First-principles data

According to r²SCAN, for the best-conducting or the mean polarisation, Pd2Ga3 (No. 164) has a lowest plasmon energy for the most conductive or the average polarisation of 13.96 eV.

According to Boltzmann equation in PET-MAD, on a structure that the potential relaxed and DFT didn't, PbTeS3 (No. 198) (temperature: 300) has an orientationally averaged κ_ph at room temperature from the BTE with MLIP force constants of 0.53 W/mK, a phonon thermal conductivity in the direction of highest conductivity at room temperature from Boltzmann transport calculations with an ML potential of 0.53 W/mK, a lowest principal lattice thermal conductivity (LTC) at room temperature from a phonon BTE calculation with a machine learning potential (MLP) of 0.53 W/mK, a ratio of κ_L along the most conductive direction to that along the least conductive at room temperature (Boltzmann transport, ML interatomic potential) of 1.00, an isotopically pure mean κ_L at room temperature (MLIP, BTE) of 0.54 W/mK and a MLIP-predicted mean relative line width of the phonon modes at room temperature from the Peierls-Boltzmann equation of 4.4 %.

According to r²SCAN, Li2Pt2B (No. 55) (ISPIN = 1) has a ρ_calc of 10.19 g/cm³, a cohesive energy of 4.77 eV atom⁻¹ and a DOS(E_F) of 0.177 per eV per atom.

At the PBEsol level, CaPdH2 (P4/mmm) shows a PBEsol temperature derivative of pressure at constant volume and 300 K of 2.99 MPa/K.

At the HSE06 level, BeNF7 (No. 160) shows a calculated direct gap E_g^dir of 5.69 eV.

In the lab, Na2CO3 (C2/m) shows a density of 2.533 g/cm³ and a cohesive energy of 2809.5 kJ/mol (enthalpy of atomisation at 298.15 K). At the r²SCAN level, Na2CO3 (C2/c) shows a ρ_calc of 2.08 g/cm³, an E_hull (compound itself excluded from the hull) of 45 meV/atom and a cohesive energy of 4.88 eV atom⁻¹.

According to PBEsol, harmonic, CsNaS (No. 129) (element: Na) has a 1D u_rms (Na, 298 K, PBEsol) of 0.141 Å.

In the lab, Li3PO4 (phase not stated) shows a formation enthalpy of -2095.8 kJ/mol (298.15 K). According to r²SCAN, γ-trilithium phosphate has an E_f of -2.58 eV atom⁻¹.

At the r²SCAN level, LuYSnC (P63mc) shows an E_f of -0.69 eV atom⁻¹.

According to r²SCAN, CsNdNb2O7 (No. 123) (remark: 4f moments left out) has a net magnetic moment μ of 0.00 Bohr magnetons per atom.

At the r²SCAN level, Cs2PoO3 (P21/c) (temperature: 300) shows a lattice thermal conductivity along the c axis at room temperature (BTE, r2SCAN) of 0.72 W/mK.

As measured, CuInTe2 (I-42d) has a thermal conductivity of 4.9 W/(m K) (chalcopyrite, 300 K). According to Boltzmann equation in PET-MAD, on a structure that the potential relaxed and DFT didn't, chalcopyrite copper indium ditelluride (temperature: 300) has an orientationally averaged κ_ph at room temperature from the BTE with MLIP force constants of 8.60 W/mK, a phonon thermal conductivity in the direction of highest conductivity at room temperature from Boltzmann transport calculations with an ML potential of 8.73 W/mK, a lowest principal lattice thermal conductivity (LTC) at room temperature from a phonon BTE calculation with a machine learning potential (MLP) of 8.34 W/mK, a ratio of κ_L along the most conductive direction to that along the least conductive at room temperature (Boltzmann transport, ML interatomic potential) of 1.05, an isotopically pure mean κ_L at room temperature (MLIP, BTE) of 8.72 W/mK and a MLIP-predicted mean relative line width of the phonon modes at room temperature from the Peierls-Boltzmann equation of 1.4 %.

According to r²SCAN+rVV10, HfSI (No. 131) has a fraction of incident solar radiation absorbed by a flat surface of 63 %, a Q_LSP (−ε′/ε″) at 633 nm of 0.00 and a power reflection coefficient at 633 nm of 25 %.

Experiment gives LuRh (Pm-3m) a volume of 18.50 Å³/atom (diffraction). According to r²SCAN+rVV10, CsCl-type LuRh has an atomic volume of 18.3 A^3/atom.

At the r²SCAN+rVV10, for the best-conducting or the mean polarisation level, BaZnH (No. 129) shows a lowest plasmon energy for the most conductive or the average polarisation of 5.55 eV.

At the r²SCAN level, LiDyTi2O6 (No. 31) shows a maximum electromechanical coupling coefficient k_t² of 21.1 %, a largest d_33 over all crystal orientations of 36.4 pC/N, a maximum longitudinal piezoelectric constant e_33 of 4.32 C/m², a maximum effective transverse piezoelectric coefficient e31,f of 4.07 C/m², a maximum piezoelectric voltage constant g_33 of 68.4 mV m/N and a max. harvester FoM e31,f²/ε of 31.8 GPa.

According to r²SCAN, of the electrons alone, at long wavelengths, NaBe4TaO7 (No. 216) has an optical index n of 1.868 and an optical anisotropy Δn of 0.000.

At the r²SCAN, of the electrons alone, at long wavelengths level, Rb2TeI2Cl4 (No. 12) shows an optical anisotropy Δn of 0.390 and an optical index n of 1.979.

At the r²SCAN+U level, LiCo2CrO4 (No. 65) shows an atomic volume of 9.3 A^3/atom.

According to r²SCAN, CuScSe2 (C2/m) has an optical permittivity ε_opt of 10.26, a minimum optical vibrational frequency of 72 1/cm, a highest zone-centre vibrational frequency including the LO shift of 293 1/cm, a maximum principal refractive index n_max of 3.24 and a largest principal component of the Born dynamical charge on scandium of 4.49 e.

Experimentally, Rb2Se3 (Cmc21) has a volume of 34.02 Å³/atom (diffraction). According to r²SCAN+rVV10, Rb2Se3 (No. 36) has an atomic volume of 33.0 A^3/atom.

At the r²SCAN level, 3R-Nb2CS2 shows a bandwidth of hyperbolic dispersion of 0.00 eV, a CIE 1976 a,b chroma of 5, a CIELAB lightness of 70, a redness (a*) of 3, a b* color value (+ yellow, − blue) of 3 and a lowest of the three principal plasma energies of 2.05 eV.

At the r²SCAN with independent particles and HSE06's gap, where absorption reaches 1 per μm level, ilmenite-type CuVO3 (No. 148) (gap: HSE06, wavelength: 589, thickness: 500) (remark: by direct transitions alone, 0.03 eV above the indirect gap) shows an E(α = 1 μm⁻¹) of 1.49 eV.

According to r²SCAN+rVV10, KAsS2 (No. 14) (ISPIN = 1) has an atomic volume of 27.3 A^3/atom.